First-principles data

crystal  symmetry  system  functional  result  expt.
AgSn2  I4/mmm  -  PET-MAD-S 1.6 (machine-learned potential)  volume 23.4 Å³ per atom  -
TiCo<sub>3</sub>  I4/mmm  -  LDA  computed band gap 0.00 eV  -
cubic SrTiO<sub>3</sub>  -  -  PBEsol  lowest optical phonon at the zone centre (negative if imaginary) -69.99 cm⁻¹; mean electronic relative permittivity 6.378; long-wavelength refractive index (mean over directions) 2.526; birefringence (extraordinary less ordinary index) 0.000  electronic permittivity 5.1 (cubic perovskite, single crystal, ellipsometry), refractive index 2.4082 (cubic, at 589 nm); SrTiO3 (phase not stated): size of the birefringence 0.0024 (single crystal, fully 18O-substituted, approximate low-temperature maximum, under 1.40 kV/cm along [110], rotating analyzer)
LiNbO<sub>3</sub>  C2/m  +0.8% uniaxial strain parallel to [010]  PBEsol  lattice constant a 5.012 Å; lattice constant b 9.701 Å; lattice constant c 5.046 Å; density 4.082 g/cm³; mean distance to the nearest neighbour 1.966 Å; shortest distance from Li to its first shell of neighbours 2.035 Å  unstrained LiNbO3 (trigonal 3m, R3c): density 4.64 g/cm³ (single crystal)